DFT results

Task: estimate the SevenNet-l3i5 (machine-learned potential) result for Rh2O3(II)-type Ga$_2$O$_3$.
Answer: V/N 9.8 Å³ per atom
Experimentally, Ga2O3 (C2/m) has a volume of 10.44 Å³/atom (273 K, diffraction).

Q: What does MACE-MPA-0+D3(BJ) (machine-learned potential) give for Sr$_2$SnO$_4$ [Cmce]?
A: The V/N is 15.0 Å³ per atom.

Q: What does DFT (PBEsol) give for Ga$_3$B$_4$P$_7$ [I$\bar{4}$m2]?
A: The V/N is 14.9 Å³ per atom.

Q: What does DFT (r2SCAN) give for LaPt$_5$Al$_2$ [I4/mmm]?
A: The V/N is 16.6 Å³ per atom.

Q: What does DFT (r2SCAN) give for Th$_4$SiGe$_3$Se$_4$ [C2/m]?
A: The V/N is 24.1 Å³ per atom.

Task: estimate the DFT (PBEsol) result for PbZn2CdSe2Te2 [Cm].
Answer: V/N 27.1 Å³ per atom

Task: estimate the DFT (r2SCAN) result for YIrInGa$_4$ [P4/mmm].
Answer: V/N 19.0 Å³ per atom

Task: estimate the DFT (PBEsol) result for YNiHgSn$_2$ [I$\bar{4}$m2].
Answer: V/N 21.8 Å³ per atom

Q: What does GFN1-xTB (tight binding) give for RePt8 [I4/mmm]?
A: The V/N is 17.3 Å³ per atom.

Task: estimate the vdW-DF2 result for NaCdIrH6 [F-43m].
Answer: V/N 10.2 Å³ per atom

Task: estimate the DFT (r2SCAN) result for WPO$_4$ [Amm2] (remark: doubtful: two programs disagree under PBEsol).
Answer: V/N 15.5 Å³ per atom

Task: estimate the r2SCAN+rVV10 result for Li$_2$SnPbBr$_6$ [Pm].
Answer: V/N 30.5 Å³ per atom

Q: What does MS0 give for Ru$_3$Al$_2$Si [Cmmm]?
A: The V/N is 12.8 Å³ per atom.

Task: estimate the PBEsol+U result for Na$_2$POF$_5$ [Imm2].
Answer: V/N 14.5 Å³ per atom

Q: What does DFT (LDA) give for Li4SrAs2 [R-3m]?
A: The V/N is 18.2 Å³ per atom.

Q: What does DFT (r2SCAN) give for SrZnAgSn$_2$ [I$\bar{4}$m2]?
A: The V/N is 25.1 Å³ per atom.

Q: What does hybrid DFT (HSE06) give for PdAu4Sn [C2/m] (+0.75% biaxial strain in the (010) plane)?
A: The V/N is 17.9 Å³ per atom.

Task: estimate the GFN1-xTB (tight binding) result for wurtzite BAs [P6$_3$mc].
Answer: V/N 13.1 Å³ per atom
As measured, BAs (F-43m) has a volume of 13.63 Å³/atom (diffraction).

Task: estimate the DFT (PBEsol) result for Ti$_2$W$_5$ [R$\bar{3}$m].
Answer: V/N 15.6 Å³ per atom

Q: What does DFT (r2SCAN) give for MgHgSeTe [P3m1]?
A: The V/N is 31.2 Å³ per atom.

Q: What does AM05 give for LaCu$_2$Al$_3$ [P6/mmm]?
A: The V/N is 17.3 Å³ per atom.

Task: estimate the OFR2 result for C49 ZrSi$_2$ (under biaxial strain of -2% in the (001) plane).
Answer: V/N 16.1 Å³ per atom
Measurements on unstrained ZrSi2 (Cmcm) find a volume of 16.79 Å³/atom (diffraction).

Task: estimate the DFT (r2SCAN) result for V2Co3 [I4/mmm].
Answer: V/N 11.4 Å³ per atom

Q: What does AM05 give for CsRb$_3$Br$_3$I [Amm2]?
A: The V/N is 46.7 Å³ per atom.

Task: estimate the MACE-MPA-0 (machine-learned potential) result for gamma′-Fe4N [Pm-3m].
Answer: V/N 10.8 Å³ per atom
In the lab, Fe4N (P-43m) shows a volume of 10.89 Å³/atom (diffraction).

Q: What does DFT (LDA) give for fcc Ir [Fm$\bar{3}$m] (-2.25% uniaxial strain parallel to [111])?
A: The V/N is 13.8 Å³ per atom.
Experimentally, unstrained Ir (Fm-3m) has a volume of 14.15 Å³/atom (diffraction).

Q: What does BEEF-vdW give for Rh$_2$PdZn$_3$ [P4/mmm]?
A: The V/N is 14.3 Å³ per atom.

Q: What does MACE-MPA-0 (machine-learned potential) give for TiTaGaC [P-3m1] (+1.5% biaxial strain in the (0001) plane)?
A: The V/N is 14.4 Å³ per atom.

Task: estimate the SevenNet-l3i5 (machine-learned potential) result for HfTiZn$_2$ [P4/mmm] (remark: doubtful: it relaxed to a cell whose proportions differ from the given one's by over 8%).
Answer: V/N 17.0 Å³ per atom

Q: What does DFT (r2SCAN) give for B$_5$P$_3$BiSb [R3m]?
A: The V/N is 14.6 Å³ per atom.

Q: What does PET-OMAD-S (machine-learned potential) give for Sr$_2$WO$_5$ [C2/c] (under biaxial strain of -1.2% in the (001) plane)?
A: The V/N is 14.2 Å³ per atom.

Task: estimate the hybrid DFT (HSE06) result for LuLi$_5$F$_8$ [I$\bar{4}$m2].
Answer: V/N 9.9 Å³ per atom